Calculations on a BaLa2Pt(11-20) slab in #166 (slab thickness = 4.2 Å) with DFT (r2SCAN) yield a vacuum work function of 2.57 eV. With hybrid DFT (HSE06), we obtain for Ga2AlBN4 in #111 a calculated widest DOS gap near the Fermi level E_F of 4.294 eV and a calculated E_LUMO − E_HOMO of 4.294 eV. With DFT (r2SCAN), we obtain for Ba4PdRh7Cd4 in #8 a N(E) within ~0.4 eV of E_F of 0.780 states/eV per atom and a ΔE_mix vs. Pmmn BaPd2Cd and Pmmn BaRh2Cd of 7.420 meV atom⁻¹. With HSE03, we obtain for ZrAgZn2 in P4/mmm a N(E) within ~0.4 eV of E_F of 0.474 states/eV per atom. With HSE12+SOC, we obtain for Y2PbTe4 in C2/m a calculated minimum vertical band gap of 1.397 eV and a reciprocal of the direction-averaged inverse hole effective mass of 0.375 mₑ. With DFT (LDA), we obtain for SrAgCu in #187 a N(E) within ~0.2 eV of E_F of 0.372 states/eV per atom and a Fermi velocity averaged over the Fermi surface of 7.490 10⁵ m/s. Calculations on La2NTe in #129 with MACE-MPA-0 (machine-learned potential) yield an elastic stiffness constant C11 of 67.29 GPa, an elastic stiffness constant C12 of 72.83 GPa, an elastic stiffness constant C13 of 9.80 GPa, an elastic stiffness constant C33 of 99.97 GPa and an elastic stiffness constant C44 of 15.02 GPa. With DFT (r2SCAN), we obtain for AgCu8Sn3 in #5 (remark: doubtful) a N(E) within ~0.4 eV of E_F of 0.240 states/eV per atom. Calculations on a (110)-oriented film of TiRuRhZn (t ≈ 9 Å, outermost Rh atoms replaced with Ir) with DFT (PBEsol) yield a vacuum work function of 4.81 eV. Calculations on a (001)-oriented film of ScTiIr (~8 Å thick, indexed on the ordered crystal's axes, outermost Sc replaced by Y) with HSEsol yield a N(E) within ~0.2 eV of E_F of 0.519 states/eV per atom, a spin polarisation in the vicinity of the Fermi level of 2.97 % and a highest spin moment of any atom of 0.581 μ_B. With SevenNet-0 (machine-learned potential), we obtain for the neutral vanadium vacancy in Ti3VWC5 in #160 (40-atom supercell, referenced to the pure elements) an energy of formation of 4.44 eV. Calculations on TiSnPt2Se8 in Cm with HSE06+D3 yield a unit-cell parameter a of 13.89 angstrom, a b of 3.681 angstrom, a lattice constant c of 12.49 angstrom, a calculated density of 6.992 g/cm^3, a ⟨d_NN⟩ of 2.522 angstrom and a conventional-cell β of 117.9 °. Calculations on a nanosheet of HPbOI in #12 (thickness of 2 layers) with r2SCAN+rVV10 yield an electron affinity χ of 3.43 eV. Calculations on a neutral Ag vacancy (site 5 of 5) in Ag14InSn in P4/mmm (32-atom cell) with r2SCAN+rVV10 yield a N(E) within ~0.4 eV of E_F of 0.279 states/eV per atom. Experimentally, LaNbO4 (C2/c) has a volume of 13.95 Å³/atom (diffraction). With SevenNet-l3i5 (machine-learned potential), we obtain for lanthanum niobate in #88 a cell volume per atom of 14.5 Å^3/atom. Calculations on a KHBr2(100) slab in #140 (slab thickness = 14.5 Å) with HISS+SOC yield a valence band maximum below the vacuum level of 7.68 eV. Calculations on substitutional Zn on the Ga site in Mg3GaSn4 in #47 (sublattice concentration 1/4) with DFT (r2SCAN) (remark: doubtful) yield a N(E) within ~0.4 eV of E_F of 0.359 states/eV per atom. Calculations on MgCd4Se5 in #82 with PET-OMat-S (machine-learned potential) yield a cell volume per atom of 29.3 Å^3/atom. Calculations on the (010) surface of AgGe2As3 in Cc (12.2 Å film) with hybrid DFT (HSE06) yield a valence band maximum below the vacuum level of 4.93 eV. With DFT (LDA), we obtain for the neutral Hf vacancy (site 1 of 2) in a sheet of Hf3PtS8 (calculated in a cell of 36 atoms) (remark: doubtful: the moment doesn't fit the electron count, so bands are partly filled on this k-mesh) a calculated widest DOS gap near the Fermi level E_F of 0.919 eV and a calculated E_LUMO − E_HOMO of 0.000 eV. With DFT (LDA), we obtain for substitutional Sb on the Te site (site 2 of 2) in BiTe2Br4 in #2 (sublattice concentration 1/8) (remark: doubtful: it includes the strain energy of another functional's geometry) a substitution energy of 0.41 eV. Calculations on BeZnS2 in #31 with DFT (r2SCAN) yield a calculated minimum vertical band gap of 3.305 eV. With DFT (r2SCAN), we obtain for BaSrBi2O5 in #62 a reciprocal of the direction-averaged inverse hole effective mass of 1.703 mₑ and a ΔE_mix vs. Pnma Sr2Bi2O5 and Pnma Ba2Bi2O5 of 3.255 meV atom⁻¹. Calculations on neutral Ti on the Nb site in TiNbRu2 in #123 (calculated in a cell of 32 atoms) with HISS yield a N(E) within ~0.4 eV of E_F of 0.431 states/eV per atom.